* trigonal Bi2O3 (P-3m1, No. 164): HSE06 ρ 10.18 g/cm³, average nearest-neighbour interatomic distance 2.360 Å, lattice parameter a 3.851 Å, unit-cell edge length c 5.922 Å, average bond length from Bi to its 7 closest atoms 2.468 Å; vs experiment: Bi2O3 (bismite, P21/c): density 9 g/cm³
* hexagonal TaMoC2 (P-6m2, No. 187), SL with (m, n) = (3, 3): optB88-vdW electronic DOS in a window of about ±0.4 eV centered on the Fermi energy 0.502 states/eV per atom
* tetragonal Hf2Zr2C (P4/mmm, No. 123), SL with (m, n) = (3, 3): BEEF-vdW cell volume per atom 19 Å³/atom
* GeP, 2D slab: LDA E_vac − E_VBM 6.0 eV
* tetragonal YCoFeGe2 (I-4m2, No. 119): PBEsol formation energy -0.6 eV/atom
* orthorhombic MoPt2Co (Cmcm, No. 63): r2SCAN calculated electronic band gap 0.0 eV
* Au2Zn3Cu3 (Pmmm), 1 + 1 superlattice: r2SCAN formation energy -0.1 eV/atom
* tetragonal La2Lu2Ge2O (I4/mmm, No. 139): PBEsol electronic DOS in a window of about ±0.4 eV centered on the Fermi energy 0.724 states/eV per atom
* monoclinic NbAs2 (C2/m, No. 12): PBEsol formation energy -0.6 eV/atom
* tetragonal Co2Cu (I4/mmm, No. 139): r2SCAN total magnetic moment per atom 1.2 μB/atom
* tetragonal HfSb2 (P4/nmm, No. 129): HSE06 cell volume per atom 24 Å³/atom; vs experiment: HfSb2 (Pnnm): volume 24.00 Å³/atom (diffraction)
* tetragonal Na2SrCaSb2 (P-4m2, No. 115), SL with (m, n) = (4, 4): r2SCAN formation energy -1.0 eV/atom
* cubic LiLuPdGe (F-43m, No. 216): SevenNet-0 (machine-learned potential) longitudinal wave speed c_L in a polycrystal 3.405 km s⁻¹, polycrystalline transverse sound velocity 1.141 km s⁻¹, elastic-constant Debye temperature T_D 151.2 K
* trigonal Pt2Al3 (P-3m1, No. 164): r2SCAN cell volume per atom 16 Å³/atom
* orthorhombic W2CoIr (Pmma, No. 51), SL with (m, n) = (2, 2): PET-OMat-S (machine-learned potential) cell volume per atom 14 Å³/atom
* monoclinic Sn2Ge2SeSTe2 (Pm, No. 6), SL with (m, n) = (1, 1): PBEsol0 (remark: doubtful: differences from other cells or methods may come from unequal k-meshes, smearings or other settings) calculated electronic band gap 1.2 eV
* hexagonal InSn (P-6m2, No. 187), SL with (m, n) = (1, 1): LDA electronic DOS in a window of about ±0.4 eV centered on the Fermi energy 0.518 states/eV per atom
* monoclinic Mg2SiGeO6 (C2/m, No. 12), SL with (m, n) = (1, 1): LDA m_e* 0.36 m_0
* triclinic Li2AgAuP4 (P1, No. 1), SL with (m, n) = (1, 1): PBEsol formation energy -0.3 eV/atom
* rhombohedral NbSe2 (R-3m, No. 166): GFN1-xTB (tight binding) electronic DOS in a window of about ±0.4 eV centered on the Fermi energy 1.123 states/eV per atom
* hexagonal CoPtNi (P-6m2, No. 187): PBEsol+SOC electronic DOS in a window of about ±0.4 eV centered on the Fermi energy 1.299 states/eV per atom, highest spin moment of any atom 1.861 μ_B, largest orbital moment magnitude on any atom 0.154 μ_B
* orthorhombic MnFeIr4Co2 (Pmmm, No. 47), SL with (m, n) = (1, 1): PBEsol (remark: doubtful) spin-orbit-induced magnetic anisotropy energy (positive for an easy axis) -0.637 meV per atom, MAE per unit volume (positive for easy-axis anisotropy) -8.248 MJ/m³
* TiVB2 (P21/m), 4 + 4 superlattice: SCAN+rVV10 (remark: doubtful: it includes the strain energy of another functional's geometry) formation energy -0.9 eV/atom
* cubic Co2NiAl (Fm-3m, No. 225): r2SCAN total magnetic moment per atom 0.8 μB/atom
* monoclinic Ge4N4SO (Cm, No. 8): r2SCAN (remark: doubtful: two programs disagree under PBEsol) formation energy -0.5 eV/atom
* SbNbO4 (Cmc21): r2SCAN cell volume per atom 14 Å³/atom; vs experiment: SbNbO4 (Pna21): volume 13.47 Å³/atom (diffraction)
* orthorhombic LaSc3As2P2 (Cmm2, No. 35), SL with (m, n) = (2, 2): BEEF-vdW (remark: doubtful: it includes the strain energy of another functional's geometry) formation energy -1.4 eV/atom
* tetragonal HfTiCu3 (P4mm, No. 99), SL with (m, n) = (1, 1): vdW-DF2 electronic DOS in a window of about ±0.4 eV centered on the Fermi energy 0.526 states/eV per atom, electron spin polarization in an energy window around E_F 1.25 %, highest spin moment of any atom 0.278 μ_B
* orthorhombic Pd3S (Cmcm, No. 63): r²SCAN+SOC cell volume per atom 16 Å³/atom
* tetragonal Zr2Cu2SnSiP2 (P-4m2, No. 115): LAK electronic DOS in a window of about ±0.4 eV centered on the Fermi energy 0.168 states/eV per atom
* tetragonal MgZnC (P4/nmm, No. 129), SL with (m, n) = (3, 3): HSE06 calculated electronic band gap 1.0 eV
* monoclinic GaBiS (C2/m, No. 12): r²SCAN+D3(BJ) cell volume per atom 27 Å³/atom